Simulation summary

We ran WC on La3O6Sc (No. 148) and found that its computed band gap is 3.9 eV.
Measurements on InP (P63mc) find a band gap of 1.42 eV (nanostructure, 300 K, photoluminescence). We ran PBE on wurtzite InP (at 3 GPa) and found that its computed smallest direct gap is 0.769 eV.
Experiment gives MgS (Fm-3m) a bulk modulus of 78.9 GPa. We ran PET-OMat-S+D3(BJ) (machine-learned potential) on MgS (No. 216) and found that its bulk modulus is 60 GPa.
When Pt (Fm-3m) is measured, the shear modulus is 61 GPa (fcc, commercial purity), the Young's modulus is 171 GPa (face-centered cubic), the C11 is 347 GPa (cubic, single crystal, 298 K), the C12 is 251 GPa (cubic, single crystal, 298 K), the C44 is 76.5 GPa (fcc) and the Poisson's ratio is 0.38 (fcc). We ran EAM (force field) on fcc Pt and found that its shear modulus (Hill average) is 62.12 GPa, its Young's modulus (Hill average) is 173.6 GPa, its elastic constant C11 is 341.8 GPa, its elastic constant C12 is 250.0 GPa, its elastic constant C44 is 76.08 GPa and its Poisson's ratio (Hill average) is 0.397.